Calculated properties

Lu₄Ba₃O₉ in No. 155 by r2SCAN0 → E_f -3.50 eV atom⁻¹
PdTe2 in P-3m1 by r2SCAN+rVV10 → incompressibility 63 GPa [expt.: bulk modulus = 102 GPa (trigonal CdI2 type, high-pressure X-ray diffraction)]
ZnAg₂GeS₄ in No. 7, temperature: 300 by Boltzmann equation in r2SCAN → average κL at 300 K (BTE, r2SCAN) 0.65 W/(m·K), κ_lat along the lowest-conductivity axis (T = 300 K, BTE, r²SCAN) 0.58 W/(m·K), ratio of largest to smallest principal lattice thermal conductivity at 300 K from the phonon Boltzmann equation at the r²SCAN level 1.22, mean fractional phonon linewidth at T = 300 K from r²SCAN Boltzmann transport calculations 4.24 %, fractional contribution of intermode tunnelling to κph at T = 300 K from the phonon Boltzmann equation in r2SCAN 19.99 %
Nb₂LaGe₂ in No. 139 by DFT-PBEsol → upshift of the highest-wavenumber Raman line at 1% compressive linear strain 11.9 cm-1
TmTa2B6 in P6/mmm by DFT (r2SCAN) → G 223 GPa, Young modulus 525 GPa
Cu2MnSiS4 in Pmn21 by DFT (r2SCAN) → ρ_calc 3.82 g/cm^3, energy relative to competing phases -9 meV/atom, atomization energy per atom 4.15 eV atom⁻¹ [expt.: density = 3.8 g/cm³ (orthorhombic)]
CuCdAuSiTe4 in I-4, (102) surface by r2SCAN+rVV10 → γ_surf 0.40 J m-2
CrYB₄ in No. 55, temperature: 300 by DFT-PBEsol (remark: without scattering by spins) → phonon thermal conductivity κph in the best heat-conducting direction at 300 K (Boltzmann transport, PBEsol functional) 59.28 W/(m·K), PBEsol-BTE mean phonon thermal conductivity at 300 K neglecting phonon-isotope scattering 58.87 W/(m·K), phonon thermal conductivity in the a direction at 300 K from the BTE with PBEsol force constants 57.87 W/(m·K), κL along b at 300 K (BTE, PBEsol) 53.88 W/(m·K), c-axis lattice thermal conductivity at 300 K (BTE, PBEsol) 59.28 W/(m·K)
ZnAg₂SiS₄ in No. 7 by hybrid DFT (HSE06) → calculated minimum direct energy gap 3.04 eV, calculated Eg^SOC 2.92 eV, ρ_calc 4.29 g/cm^3, energy relative to competing phases -20 meV/atom [expt.: optical gap = 3.28 eV (at an unstated temperature, by diffuse reflectance spectroscopy), band gap = 3.28 eV (monoclinic, direct), density = 4.366 g/cm³ (monoclinic, calculated from X-ray cell)]
AlAgGeSe₄ in No. 82 by r2SCANh → mean atomic volume 25.4 A^3/atom
InMoO3 in P-1 by Boltzmann equation in r2SCAN+U (remark: without scattering by spins) → r2SCAN+U Boltzmann-transport phonon thermal conductivity anisotropy factor (highest/lowest direction) at T = 300 K 1.89, lowest directional κL at 300 K (r2SCAN+U, phonon BTE) 3.09 W/(m·K), r2SCAN+U direction-averaged lattice thermal conductivity κL at 300 K 4.41 W/(m·K)
AgRb₂PS₄ in No. 2, element: S by BSE on r2SCAN → Bethe-Salpeter exciton binding energy Eb of the first S 1s absorption peak 2.3 eV, X-ray linear dichroism (XLD) at the sulfur K edge 0.70 Mb
ZnZrHf₂N in No. 63, (010) surface by DFT (r2SCAN) → γ_surf 2.14 J m-2
double perovskite Ba2NiMoO6 in Fm-3m, temperature: 300 by r2SCAN+U (remark: without scattering by spins) → lattice thermal conductivity along the most conductive direction at 300 K (BTE, r2SCAN+U) 6.59 W/(m·K), orientation-averaged κph at 300 K with all elements monoisotopic (Boltzmann transport, r2SCAN with a Hubbard U correction) 6.69 W/(m·K), r2SCAN+U phonon thermal conductivity in the a direction at 300 K from Boltzmann transport theory 6.59 W/(m·K), lattice thermal conductivity along the b axis at 300 K (BTE, r2SCAN+U) 6.59 W/(m·K), r²SCAN+U Boltzmann transport lattice thermal conductivity κ_lat along [001] at 300 K 6.59 W/(m·K)
TaCuO₃ in No. 12 by hybrid DFT (HSE06) → calculated minimum direct energy gap 2.93 eV [expt.: TaCuO3 (R-3c): band gap = 2.23 eV (powder, diffuse reflectance)]
CdCuAgSiTe₄ in No. 82, temperature: 600, bands: hse06, carriers: electrons, doping: 19 by phonons at Γ and the response to a field (r2SCAN) → static dielectric constant εs (AMSET input) 12.0, ħω_po 19 meV
ordered Sc₀.₅In₀.₅N in No. 26, (010) surface by DFT (r2SCAN) → γ_surf 1.44 J m-2
Sn₂Cd₂AsP₃ in No. 5 by DFT (r2SCAN) → mean atomic volume 26.2 A^3/atom
MnSr₄As₄ in No. 137, (210) surface by DFT (r2SCAN) → γ_surf 0.61 J m-2
Sr2RhC2 in P-3m1 by DFT (r2SCAN) → mean atomic volume 21.0 A^3/atom
ordered CdTe₀.₈S₀.₂ in No. 160 by DFT (r2SCAN) → ρ_calc 5.53 g/cm^3, energy relative to competing phases 32 meV/atom, atomization energy per atom 2.32 eV atom⁻¹
orthorhombic Ni₃As₂O₈, (120) surface by r2SCAN+U+rVV10 → γ_surf 1.49 J m-2
Ga₂RhLa₅ in No. 140 by r2SCAN+rVV10 → net magnetization 0.00 Bohr magnetons per atom
MgCdSeS in P3m1 by r2SCAN's bands fitted to HSE06's (with spin-orbit coupling) → electronic band gap used (HSE06 hybrid functional, spin-orbit effects included) 2.29 eV
Sn₃Zr₅O in No. 193 by r2SCAN, from the optical spectrum → ħω_p (Drude) 2.84 eV
β-V2O5 in P21/m, element: O, site: O4 by the Bethe-Salpeter equation for an X-ray absorption spectrum (on r2SCAN's bands) → BSE-calculated cross-section σ at the first peak of the oxygen K-edge NEXAFS spectrum 4.54 Mb
NaBaSi in Cmcm by r2SCAN+rVV10 → G 15 GPa, Young modulus 35 GPa
GaAgTe₂ in No. 122 by r2SCAN+rVV10 → mean atomic volume 30.2 A^3/atom [expt.: volume = 29.51 Å³/atom (diffraction)]
MgSrBaP₂ in No. 36, (011) surface by r2SCAN+rVV10 → γ_surf 0.79 J m-2
tetragonal TlInTe2 in I4/mcm by hybrid DFT (HSE06) → electron Fermi-surface complexity factor calculated with the HSE06 hybrid functional 4.7, effective mass m* of electrons along the axis of smallest mass from the HSE06 hybrid functional 0.29 m_0, HSE06 electron effective mass along the heaviest direction 0.33 m_0, minimum vertical separation between the two lowest conduction bands near the CBM (HSE06) 0.85 eV, assured HSE06 conduction-band complexity factor 1.8, assured electron density-of-states effective mass (HSE06) 0.49 m_0
NbSe₂I₂ in No. 12 by r2SCAN+rVV10 → incompressibility 22 GPa
Mg2ZnTe3 in Cc by DFT (r2SCAN) → average sound velocity vm 2.17 km s⁻¹, longitudinal sound velocity along the fastest direction 4.07 km s⁻¹, minimum sound velocity over all directions 1.53 km s⁻¹, polycrystalline acoustic impedance 16.4 MRayl, minimum lattice thermal conductivity at 300 K (Cahill model) 0.41 W/(m·K)